DFT results

With r2SCAN, we obtain for the (10-10) surface plane of hexagonal close-packed Os (11.8 Å thick film) a work function φ of 5.16 eV. Experimentally, the (10-10) surface of Os (P63/mmc) has a work function of 5.34 eV (single crystal, (10-10) face).
With revPBE, we obtain for the (0 0 1) surface plane of cubic TaC (9.0 Å thick film) a work function φ of 3.33 eV. In experiments on the (001) surface of TaC (Fm-3m), the work function is 4.3 eV ((001) face, experiment quoted from Aizawa).
With PBEsol, we obtain for the (100) surface of InCu3O2 (space group P2) (9.1 Å film) a work function φ of 3.94 eV.
Calculations on the (10-10) surface of CoPd (space group R-3m) (5.3 Å film) with PBE yield a work function φ of 4.43 eV.
Calculations on a 2D slab of tetragonal In₂SbBi (space group P4mm, no. 99) (1L) with rVV10 (remark: doubtful) yield a work function φ of 4.19 eV.
With r2SCAN, we obtain for the (0 1 0) surface plane of orthorhombic NbMo (space group Cmmm, no. 65) (4.6 Å thick film) a work function φ of 4.48 eV.
With LDA, we obtain for a (10-10) film of TaMo3N4 (about 7 Å thick, with P for the outermost N) a work function φ of 5.20 eV.
Calculations on the (0 0 1) surface plane of cubic Al (space group Fm-3m, no. 225) (6.0 Å thick film) with LDA yield a work function φ of 4.58 eV. In experiments on the (001) surface of Al (Fm-3m), the work function is 4.41 eV (fcc, (001) face).
Calculations on the (11-20) surface plane of rhombohedral WSiC₂ (space group R3m, no. 160) (7.8 Å thick film) with PBEsol yield a work function φ of 4.53 eV.
With PBE, we obtain for the (0 0 1) surface plane of tetragonal AgZr₂ (space group I4/mmm, no. 139) (12.1 Å thick film) a work function φ of 3.73 eV.
Calculations on a film, in (100) orientation, of ordered PtGe₀.₅Si₀.₅ (approximately 7 Å in thickness, {110}-oriented in the parent tetragonal frame, titanium in place of the outermost germanium) with PBEsol+SOC yield a work function φ of 4.55 eV.
Calculations on the (10-10) surface plane of hexagonal TaN (space group P-62m, no. 189) (16.5 Å thick film) with PBEsol yield a work function φ of 4.44 eV. When TaN (phase not stated) is measured, the work function is 4.3 eV (film, approximate, gate metal).
Calculations on a substitutional I impurity at the Se site (next to 2 Ta and 1 Zr) in a sheet of HfZrTaSe₆ (sublattice concentration 1/18) with r2SCAN (remark: doubtful) yield a work function φ of 4.87 eV.
With r²SCAN+SOC, we obtain for the (1 0 0) surface plane of beta-tin-type InSb (14.5 Å thick film) a work function φ of 4.35 eV. Measurements on InSb (F-43m) find a work function of 4.62 eV.
Calculations on the (1 0 0) surface plane of orthorhombic PtAuSn₈ (space group C222, no. 21) (6.4 Å thick film) with PBEsol (remark: doubtful: the cells may differ in a second way, such as a distortion that only some of them made, so their differences needn't come from the stated change) yield a work function φ of 4.02 eV.
Calculations on a sheet of NaTiWO4 (space group P3m1) (2 layers) with LDA (remark: doubtful) yield a work function φ of 6.93 eV.
With LDA, we obtain for a sheet of VAsBr (space group P3m1) (2 layers) (remark: doubtful) a work function φ of 4.10 eV.
Calculations on the (110) surface of NbAs (space group I41md) (6.1 Å film) with PBE yield a work function φ of 3.81 eV.
Calculations on a 2D slab of rhombohedral PbTiTe₃ (space group R3m, no. 160) (N = 2 layers) with rev-vdW-DF2 yield a work function φ of 5.13 eV.
Calculations on the (0 0 1) surface plane of orthorhombic AuCuSn₂ (space group Pnnm, no. 58) (4.4 Å thick film) with PBE yield a work function φ of 4.30 eV.
With PBEsol, we obtain for the (11-20) surface plane of rhombohedral ZnSiSb₂ (space group R3m, no. 160) (10.7 Å thick film) a work function φ of 4.58 eV.
Calculations on a 2D slab of monoclinic Ta₂PdS₆ (space group C2/m, no. 12) (1L) with PBEsol yield a work function φ of 5.55 eV.
With r²SCAN+rVV10, we obtain for a 2D slab of monoclinic NbMoS₄ (space group Cm, no. 8) (N = 2 layers) a work function φ of 6.23 eV.
With PW91, we obtain for the (1 1 1) surface plane of L12 Fe₃Pt (space group Pm-3m, no. 221) (8.5 Å thick film) a work function φ of 4.66 eV.